compound, space group, case, theory, result, observed
SrCaTa2O6 (strontium calcium tantalum oxide), Imm2, -3.6% biaxial strain in the (001) plane, r²SCAN, a-axis length 5.451 Å; b lattice parameter 7.663 Å; lattice constant c 5.860 Å; mass density 7.947 g/cm³; mean nearest-neighbour distance 2.095 Å; min. Sr–1NN distance 2.498 Å, -
hcp Cu, P63/mmc, -, LDA, density of states within about 0.2 eV of the Fermi energy 0.302 states/eV per atom; mean Fermi speed 10.13 10⁵ m/s, -
AgSbNb2O7, I-4m2, at 2.5 GPa, GGA-PBEsol, calculated band-gap energy 0.86 eV, -
rhombohedral perovskite lanthanum gallate, -, -, GGA-PBEsol, cell volume per atom 11.7 Å^3/atom, volume = 11.91 Å³/atom (diffraction)
HfZrGe2O8, I-4, -1.5% biaxial strain in the (001) plane, SevenNet-0 (machine-learned potential), elastic strain energy 6.323 meV/atom; avg. in-plane stress (+ = tension) -6.422 GPa, -
PbBi2Te4 (lead bismuth telluride), I-4m2, -, GGA-PBE, cell volume per atom 37.6 Å^3/atom, -
Pb2ZnN2 (lead zinc nitride), I4/mmm, at 10 GPa, GGA-PBE, cell volume per atom 16.3 Å^3/atom, -
NbMoS2Se2, P-6m2, -, GGA-PBEsol, calculated band-gap energy 0.00 eV, -